DFT results

MACE-MPA-0 (machine-learned potential) gives BaHgZn2Ga (Imm2, orthorhombic) (external pressure of 2 GPa) a V/N of 23.3 Å3/atom.
r2SCAN gives RhAsSe (P2_13, cubic) (external pressure of 5 GPa) a V/N of 17.2 Å3/atom.
PBEsol predicts that Ga5PAsSb3 (R3m, rhombohedral) (ε_[11-20] = +1%, uniaxial) has a V/N of 25.7 Å3/atom.
PBEsol gives ZrV3 (Fm-3m, cubic) a V/N of 15.0 Å3/atom.
PET-OMAD-S (machine-learned potential) gives SrLa2Se2F4 (I4/mmm, tetragonal) a V/N of 19.0 Å3/atom.
r2SCAN gives CaLu2Ru (P4/mmm, tetragonal) a V/N of 26.5 Å3/atom.
optB86b-vdW predicts that cubic Ca2Sn (Fm-3m) has a V/N of 35.1 Å3/atom.
MACE-MPA-0+D3(BJ) (machine-learned potential) predicts that CaZn2SeO6 (R3) has a V/N of 11.3 Å3/atom.
PET-OMAD-S (machine-learned potential) gives MgHgTe2 (I-42d, tetragonal) a V/N of 34.0 Å3/atom.
PBEsol predicts that RaSnF6 (R-3, rhombohedral) (external pressure of 3 GPa) has a V/N of 14.4 Å3/atom.
HSE06 gives LaLuCo2Si2 (Imma, orthorhombic) a V/N of 18.5 Å3/atom.
PET-OMat-S (machine-learned potential) predicts that Mo2WB6 (R-3m, rhombohedral) has a V/N of 8.8 Å3/atom.
PBEsol predicts that Sc8Zr2ZnHg (I4/mmm, tetragonal) (ε_[110] = +2%, uniaxial) has a V/N of 22.2 Å3/atom.
PBEsol gives In2Al2P3As (P-4m2, tetragonal) (ε_[110] = -1.5%, uniaxial) a V/N of 23.3 Å3/atom.
PBEsol predicts that TiSnTe (P4/nmm, tetragonal) has a V/N of 21.7 Å3/atom.
PET-OMAD-S (machine-learned potential) predicts that Ga3Al4P3As4 (R3m, rhombohedral) has a V/N of 21.7 Å3/atom.
SOGGA gives NbTa2Mo3 (Cmm2, orthorhombic) a V/N of 16.3 Å3/atom.
MACE-MPA-0 (machine-learned potential) gives rutile CrO2 (P42/mnm) (remark: not the ground state) a V/N of 10.1 Å3/atom. When CrO2 (P42/mnm) is measured, the volume is 9.50 Å³/atom (diffraction).
GAM gives Sc2AlN3 (I4/mmm, tetragonal) a V/N of 10.8 Å3/atom.
HSE06 predicts that Y2RuAgC (P4/mmm, tetragonal) has a V/N of 19.2 Å3/atom.
HSE06 predicts that SrLiAs (P-6m2, hexagonal) has a V/N of 24.1 Å3/atom. Measurements on SrLiAs (Pnma) find a volume of 23.13 Å³/atom (295 K, diffraction).
HSE06 gives ZnGePAs (R3m, rhombohedral) (external pressure of 2 GPa) a V/N of 21.1 Å3/atom.
LAK gives MoMnFeAl (P4mm, tetragonal) a V/N of 12.9 Å3/atom.
MACE-MPA-0 (machine-learned potential) predicts that Ti4Cd3Hg (I4/mmm, tetragonal) has a V/N of 18.6 Å3/atom.